Simulation summary

CePt (space group Cmcm, No. 63) | optB86b-vdW | formation energy: -1.0 eV per atom [measured: formation enthalpy -207.6 kJ/mol (298 K, high temperature calorimetry)]
delafossite LaCuO₂ | r2SCAN+rVV10 | formation energy: -2.5 eV per atom
CoP2 (space group P21/c) | r2SCAN+rVV10 | formation energy: -0.5 eV per atom
chromium(III) oxychloride (CrOCl) (space group Pmmn, No. 59) | r2SCAN+D3 | formation energy: -2.0 eV per atom [measured: formation enthalpy -566.47 kJ/mol (298 K)]
matlockite-type lead fluorobromide | vdW-DF3-opt2 | formation energy: -1.7 eV per atom
B20 RuGe | optB86b-vdW | formation energy: -0.3 eV per atom
CaPtO₃ (space group Cmcm, No. 63) | PBEsol | formation energy: -1.7 eV per atom
rock-salt cesium fluoride (space group Fm3̄m, No. 225) | HSEsol | formation energy: -2.7 eV per atom [measured: formation enthalpy -530.8 kJ/mol (B1, 298 K)]
marcasite-type chromium diantimonide | r2SCAN | formation energy: -0.1 eV per atom
Na2Ti3O7 (space group P21/m) | r2SCAN+D4 | formation energy: -3.1 eV per atom [measured: formation enthalpy -3489.5 kJ/mol, or -3.0138 eV/atom (298 K)]
monoclinic nickel diphosphide | PBE0 | formation energy: -0.5 eV per atom [measured: formation enthalpy -129 kJ/mol (powder, thermochemical tables)]
TlSe-type thallium monosulfide | HSE06 | formation energy: -0.3 eV per atom [measured: formation enthalpy -0.2732 eV/atom (298 K)]
rock-salt lanthanum antimonide | r2SCAN+D3 | formation energy: -1.5 eV per atom [measured: formation enthalpy -261.1 kJ/mol (300 K, direct-reaction isoperibol calorimetry)]
half-Heusler LuPtBi | AM05 | formation energy: -0.9 eV per atom
orthorhombic VIr | PET-OMat (a learned potential that was trained on PBE), at its own relaxed structure and not DFT's | formation energy: -0.5 eV per atom
Mg2Si (space group Fm-3m) | r2SCAN | formation energy: -0.2 eV per atom [measured: formation enthalpy -67 kJ/mol]
Ba₃GeS₅ (space group Pnma, No. 62) | B3LYP | formation energy: -1.8 eV per atom
L21 Pd₂ZrAl | HSEsol | formation energy: -1.0 eV per atom
VCo3 (space group P63/mmc) | HSE06 | formation energy: 0.0 eV per atom
monoclinic zirconia | PBE | formation energy: -3.4 eV per atom [measured: formation enthalpy -1100.6 kJ/mol (monoclinic, 298 K)]
rock-salt lanthanum nitride | rVV10 | formation energy: -1.4 eV per atom [measured: formation enthalpy -71.5 kcal/mol (298 K)]
lanthanum tetraboride (LaB₄) (space group P4/mbm, No. 127) | r2SCAN | formation energy: -0.6 eV per atom
portlandite calcium hydroxide | vdW-DF3-opt2 | formation energy: -2.0 eV per atom [measured: formation enthalpy -985.2 kJ/mol (portlandite, 298.15 K)]
B1 potassium chloride | LAK | formation energy: -2.3 eV per atom [measured: formation enthalpy -435.9 kJ/mol (sylvite, 298 K)]